First-principles data

formula	space group	case	functional	remark	volume per atom [Å³ per atom]	experiment
ScCuS<sub>2</sub>O<sub>8</sub>	C2/m	-	MACE-MPA-0 (machine-learned potential)	doubtful: it relaxed to a cell whose proportions differ from the given one's by over 8%	16.4	-
V<sub>6</sub>AlSn	Pm-3	-	MS-PBEl	-	14.5	-
CuAu<sub>2</sub>Sn<sub>4</sub>	C2/m	-	DFT (PBEsol)	-	22.0	-
Sc6Bi2SbSe3	C2/m	-	DFT (PBEsol)	-	22.4	-
Ta4V3	P6/mmm	-	HSE06 hybrid DFT	-	16.1	-
Zr<sub>2</sub>NbSi<sub>2</sub>	P4/mbm	-2.4% [110] uniaxial strain	DFT (PBEsol)	-	17.1	-
In4PAsSb2	Aem2	-	r2SCAN meta-GGA	-	30.9	-
In<sub>6</sub>N<sub>2</sub>P<sub>3</sub>As	Cm	-	DFT (PBEsol)	-	22.0	-
Al<sub>2</sub>B<sub>2</sub>P<sub>3</sub>As	P3m1	-	DFT (PBEsol)	-	16.2	-
ZrS<sub>3</sub>	Cmcm	-	HSE06+D3	-	21.5	-
AgMnPO<sub>5</sub>	P-1	-	r2SCAN meta-GGA	-	10.9	-
MoSeTe	C2/m	-	r2SCAN+D3(BJ)	-	23.4	-
BaVO3	P-3m1	-	SevenNet-0 (machine-learned potential)	-	13.5	-
AgAu<sub>3</sub>Hg<sub>4</sub>S<sub>4</sub>	P-1	-	r2SCAN meta-GGA	-	24.8	-
Au<sub>3</sub>Ni<sub>4</sub>Si	P4/mmm	P = 9 GPa	r2SCAN meta-GGA	-	12.6	-
RuAsSe	P2<sub>1</sub>	+1% (001) biaxial strain	HSE06 hybrid DFT	-	17.6	-
Si3C2Sn	P3m1	-	HSE06 hybrid DFT	-	15.1	-
C<sub>5</sub>H<sub>8</sub>N<sub>4</sub>O<sub>4</sub>	Cc	P = 4 GPa	r2SCAN+D3(BJ)	-	7.9	C5H8N4O4 (Cc) at ambient pressure: volume = 9.37 Å³/atom (100 K, diffraction)
Hf2RuGe2	P4/mbm	-	r2SCAN+SOC	-	17.0	-
hexagonal SrNiO<sub>3</sub>	-	-1.5% [1-100] uniaxial strain	r2SCAN meta-GGA	-	11.8	-
Bi3GaS3Te3	Pm	-	r2SCAN+rVV10	-	29.8	-
Sr<sub>4</sub>Ag<sub>3</sub>Sn	Pmm2	+2% (001) biaxial strain	r2SCAN meta-GGA	-	33.4	-
Al<sub>6</sub>Se<sub>5</sub>S	P3m1	-1.5% (0001) biaxial strain	r2SCAN+D3(BJ)	-	23.8	-
As<sub>2</sub>O<sub>2</sub>Se	I4/mmm	-	MACE-MPA-0 (machine-learned potential)	-	14.8	-
Zr<sub>3</sub>CuN	Cmcm	-	r2SCAN meta-GGA	-	16.6	-
C<sub>10</sub>H<sub>4</sub>F<sub>2</sub>O<sub>2</sub>S	Pnma	P = 6 GPa	HSE06+D3	-	9.1	C10H4F2O2S (Pnma) at ambient pressure: volume = 11.22 Å³/atom (120 K, diffraction)
Cu2HgSnS2Se2	P1	-	PET-OMat-S (machine-learned potential)	-	23.6	-
C4Cl3CoO4Ge	R3	-	rVV10	-	19.0	-
In<sub>4</sub>SnSb<sub>2</sub>Se	I-42m	-	r2SCAN meta-GGA	-	34.2	-
monoclinic TaTe<sub>2</sub>	C2/m	+3% (100) biaxial strain	r2SCAN+D3(BJ)	-	27.3	unstrained TaTe2 (C2/m): volume = 26.32 Å³/atom (diffraction)
Na<sub>2</sub>SrSe<sub>2</sub>	P-3m1	+2% (11-20) biaxial strain	HSE06 hybrid DFT	-	28.5	-
Co<sub>2</sub>B	I4/mcm	-	r2SCAN meta-GGA	-	8.6	volume = 8.85 Å³/atom (diffraction)